DFT results

Formula, Space group, Case, Theory, Remark, Result, expt.
GaIn7S3Se5, P3m1, -, PBEsol+D3(BJ), -, V/N 26.3 Å³ per atom, -
Cl6KLiMn, P312, -, MACE-MPA-0 (machine-learned potential), -, bulk modulus 11 GPa, -
C20H14N4, P-1, 3 GPa, GW (G₀W₀@r²SCAN), -, calculated direct band gap 3.560 eV, -
AgNbSi2, P4/nmm, -, DFT-HSE06, -, density of states within about 0.2 eV of the Fermi energy 0.144 states/eV per atom; Hill shear modulus 83.12 GPa; Hill-averaged Young's modulus 212.1 GPa; C11 261.8 GPa; C12 170.4 GPa; C13 86.27 GPa, -
NiSb2U, P4/nmm, -, PBEsol+SOC, not the ground state, density of states within about 0.2 eV of the Fermi energy 1.453 states/eV per atom; maximum local spin moment 1.263 μ_B; maximum on-site orbital magnetic moment (absolute value) 2.098 μ_B, -
SnBi4S7, Cm, -, r²SCAN+rVV10, -, calculated direct band gap 0.569 eV, -
BaCaO6Ti2, Pmm2, "+2.4% biaxial strain in (100), no Poisson relaxation", GW (G₀W₀@r²SCAN), -, calculated direct band gap 4.663 eV, -
AuCu2S2, I4/mmm, -, rev-vdW-DF2, -, V/N 17.1 Å³ per atom, -
Fe7Mn3, P3m1, -, DFT-r2SCAN, "doubtful: the cells may be in different spin or electronic states, so their differences needn't come from the stated change", mass density 9.202 g/cm^3; mean nearest-neighbour (NN) spacing 2.388 Å; length of lattice vector a 2.444 Å; cell length c 19.39 Å; mean distance between the manganese site and the 12 closest atoms 2.430 Å, -
CoAuCu4Sn6, P-3m1, -, DFT (LDA), -, density of states within about 0.4 eV of the Fermi energy 0.448 states/eV per atom, -
GaIn4N5, R-3m, -, DFT-r2SCAN, -, mass density 8.276 g/cm^3; mean nearest-neighbour (NN) spacing 2.277 Å; length of lattice vector a 3.237 Å; cell length c 39.73 Å; mean distance between the nitrogen site and the 6 closest atoms 2.292 Å, -
NbV3O10, P1, at 3 GPa, DFT-r2SCAN, -, V/N 12.2 Å³ per atom, -
AuBr3FFe, P1, -, r²SCAN+D3(BJ), -, calculated energy band gap 0.79 eV, -
H14O5Sn6, C2, 3 GPa, HISS, -, CBM effective mass 0.54 m_e, -
CuGe2, C2/m, -, DFT-HSE06, doubtful: it includes the strain energy of another functional's geometry, ΔH_f 0.26 eV per atom, -
C13H11Br2N2Sb, Cm, ε_biax = -1% in the (001) plane, DFT-HSE06, -, V/N 14.8 Å³ per atom, "unstrained C13H11Br2N2Sb (Cm): volume 12.23 Å³/atom (120 K, diffraction)"